First-principles data

When GeIn2Li2S6 in Cc is calculated with rev-vdW-DF2, the volume is 22.6 Å³/atom. As measured, it has a volume of 22.29 Å³/atom (296 K, diffraction).

We ran RPBE on Eu3S4 in I-43d and found that its volume is 23.5 Å³/atom. In the lab, Eu3S4 (I-43d) shows a volume of 20.52 Å³/atom (diffraction).

When orthorhombic AsZn is calculated with r²SCAN+D4, the lattice constant a is 5.648 Å, the lattice constant b is 7.212 Å and the lattice constant c is 7.527 Å. In experiments on AsZn (Pbca), a = 5.673, b = 7.275, c = 7.557 Å (300 K, diffraction, on the paper's own axes).

We ran revPBE+D3 on B1 FRb and found that its bulk modulus is 23 GPa. Experimentally, FRb (Fm-3m) has a bulk modulus of 27 GPa (rocksalt, adiabatic).

When B4Y in P4/mbm is calculated with revPBE+D3, the formation energy is -0.66 eV/atom. Experiment gives B4Y (P4/mbm) a formation enthalpy of -261.7 kJ/mol (UB4 type, 298 K, reaction calorimetry with Pt).

When Al3LiN4Sr in P-1 is calculated with r²SCAN+D4, the formation energy is -1.41 eV/atom.

We ran vdW-DF3-opt2 on LuCoC2 in Amm2 and found that its longitudinal speed of sound is 5.83 km/s, its transverse speed of sound is 3.31 km/s and its Debye temperature is 485 K. Measurements on it find a Debye temperature of 444 K (orthorhombic CeNiC2-type, calorimetric, low temperature specific heat).

When antifluorite K2Se in Fm-3m is calculated with MS2, the volume is 37.5 Å³/atom. Measurements on it find a volume of 37.69 Å³/atom (diffraction).

When RbAuI3 in C2/m (on the r2SCAN+rVV10 structure) is calculated with G₀W₀@r²SCAN, plus r²SCAN's shift by spin-orbit coupling, the theoretical band gap is 0.96 eV. As measured, it has a band gap of 1.11 eV (distorted double perovskite, monoclinic, powder absorption spectroscopy).

We ran DFT-r2SCAN on TiS3 in P21/m (remark: the highest polar mode's) and found that its TO phonon at Γ is 569 cm⁻¹.

We ran SCAN on CsCl-type CsI in Pm-3m and found that its theoretical least direct gap is 4.59 eV. When CsI (Pm-3m) is measured, the band gap is 6.1 eV (300 K, Tl-activated scintillator).

We ran PBE+D3 on CsCl-type FeTi and found that its elastic constant C33 is 415 GPa, its elastic constant C44 is 84.0 GPa and its elastic constant C66 is 84.0 GPa. Experimentally, it has a C44 of 74.9 GPa (B2 (CsCl type), ultrasonic resonance and velocity).

We ran revPBE on olivine Co2O4Si and found that its spin moment of Co is 2.48 μB. In the lab, Co2O4Si (Pnma) shows an ordered moment of 3.86 μB (olivine, single crystal, for Co, 2.5 K, Co1 site (0,0,0), total moment, single-crystal neutron diffraction).

We ran r²SCAN+rVV10 on AlCaN3Si in Cc and found that its lattice constant a is 9.836 Å, its lattice constant b is 5.639 Å, its lattice constant c is 5.033 Å and its cell angle β is 90.13 degrees.

When filled skutterudite Fe4P12Pr is calculated with PBE+D3, the isotropic shear modulus is 126 GPa, the isotropic Young's modulus is 304 GPa, the isotropic Poisson's ratio is 0.204, the elastic constant C11 is 352 GPa, the elastic constant C12 is 80.6 GPa and the elastic constant C13 is 80.6 GPa.

We ran LC-ωPBE on ISbSe in Pnma (r2SCAN+rVV10 optimized structure) and found that its theoretical band gap is 6.18 eV. Experiment gives ISbSe (Pnma) an optical gap of 1.66 eV (single crystal, 300 K, optical transmission).

We ran OFR2 on L12 AuCu3 in Pm-3m and found that its volume is 12.8 Å³/atom. Experiment gives it a volume of 13.08 Å³/atom (diffraction).

When delta-NTa in Fm-3m is calculated with B3LYP, the volume is 10.9 Å³/atom. When NTa (P6/mmm) is measured, the volume is 11.28 Å³/atom (diffraction).

We ran HSEsol on Bi2PbS4 in Pnma and found that its isotropic shear modulus is 23.5 GPa, its isotropic Young's modulus is 57.1 GPa, its isotropic Poisson's ratio is 0.213, its elastic constant C11 is 36.4 GPa, its elastic constant C12 is 27.8 GPa and its elastic constant C13 is 2.2 GPa.

We ran revTPSS on 1T-CrTe2 and found that its volume is 25.2 Å³/atom.

We ran r²SCAN+rVV10 on rhodochrosite (CMnO3) in R-3c and found that its isotropic shear modulus is 48.3 GPa, its isotropic Young's modulus is 127 GPa, its isotropic Poisson's ratio is 0.316, its elastic constant C11 is 223 GPa, its elastic constant C12 is 96.0 GPa and its elastic constant C13 is 78.2 GPa. As measured, it has a C11 of 224 GPa (Brillouin scattering), a C12 of 93 GPa (Brillouin scattering) and a C13 of 76 GPa (Brillouin scattering).

When rock-salt NZr is calculated with SCAN, the lattice constant a is 4.584 Å. In experiments on it, a = 4.56 Å (cubic, 298 K).

We ran rVV10 on Th3P4-type Nd3Te4 (remark: 4f levels left out) and found that its theoretical band gap is 0.00 eV.

When fluorite CdF2 in Fm-3m is calculated with AM05, the lattice constant a is 5.405 Å. When it is measured, a = 5.39 Å (cF12).

When Tl3AsS4 in Pnma is calculated with r²SCAN, corrected for spin-orbit coupling, the theoretical least direct gap is 1.89 eV. Measurements on Tl3AsS4 (Pnma) find a band gap of 1.8 eV.

We ran r²SCAN+rVV10 on rock-salt MgS in Fm-3m and found that its cohesive energy is 4.15 eV per atom. When it is measured, the cohesive energy is 739 kJ/mol, or 3.83 eV per atom (heats of formation).

We ran HLE17 on B6Sr in Pm-3m (r2SCAN-optimized structure) and found that its theoretical band gap is 0.36 eV. In experiments on it, the band gap is 1.0 eV (cubic hexaboride (CaB6 type), 20 K, ARPES).

We ran B3LYP on rock-salt EuTe (remark: in its own antiferromagnetic order) and found that its magnetic moment is 0.00 μB/atom.

We ran RPBE on CSnTi2 MAX phase in P6_3/mmc and found that its volume is 15.4 Å³/atom.

We ran r²SCAN+D4 on CCs2O3 in P2_1/c and found that its volume is 20.9 Å³/atom. Measurements on it find a volume of 21.21 Å³/atom (diffraction).

When Lu5Si3 in P6_3/mcm is calculated with r²SCAN+D4, the lattice constant a is 8.169 Å and the lattice constant c is 6.110 Å. Experiment gives Lu5Si3 (P63/mcm) a = 8.241 Å (Mn5Si3 type).

When cubic Laves phase Co2Sc is calculated with revTPSS, the volume is 13.2 Å³/atom. When it is measured, the volume is 13.63 Å³/atom (diffraction).